Computed values

crystal & symmetry & system & method & remark & result & lab value \\
\hline
CrO2 & - & (001)-oriented film, thickness ≈ 7 Å, Se substituted for the outermost O & WC & - & D(E) averaged from about 0.2 eV below to about 0.2 eV above E_F 0.501 states/eV per atom; spin polarisation near the Fermi level 81.91 %; largest atomic spin magnetic moment 2.039 μB & - \\
(11-20)-oriented WP surface & P-6m2 & thickness t = 11.2 Å & PBEsol & - & D(E) averaged from about 0.2 eV below to about 0.2 eV above E_F 0.557 states/eV per atom & - \\
C49 TiSi2 & - & - & LDA & - & D(E) averaged from about 0.2 eV below to about 0.2 eV above E_F 0.269 states/eV per atom & - \\
Ni3Al4 & C2/m & - & r2SCAN & - & D(E) averaged from about 0.2 eV below to about 0.2 eV above E_F 0.243 states/eV per atom & - \\
Pd & - & (111)-oriented film, ~11 Å thick & PBEsol & - & D(E) averaged from about 0.2 eV below to about 0.2 eV above E_F 2.214 states/eV per atom & - \\
LaMnSi & P4/nmm & - & revPBE & - & D(E) averaged from about 0.2 eV below to about 0.2 eV above E_F 0.711 states/eV per atom; spin polarisation near the Fermi level -67.87 %; largest atomic spin magnetic moment 1.907 μB & ordered moment = 3.27 μB (powder, for Mn, 1.4 K, neutron diffraction) \\
Mn3Ir & P63/mmc & (10-10) surface, 8.9 Å film & PBEsol & doubtful & D(E) averaged from about 0.2 eV below to about 0.2 eV above E_F 1.031 states/eV per atom & - \\
(100)-oriented NiSi2P3 surface & Imm2 & thickness t = 10.5 Å & optB86b-vdW & - & D(E) averaged from about 0.2 eV below to about 0.2 eV above E_F 0.447 states/eV per atom & - \\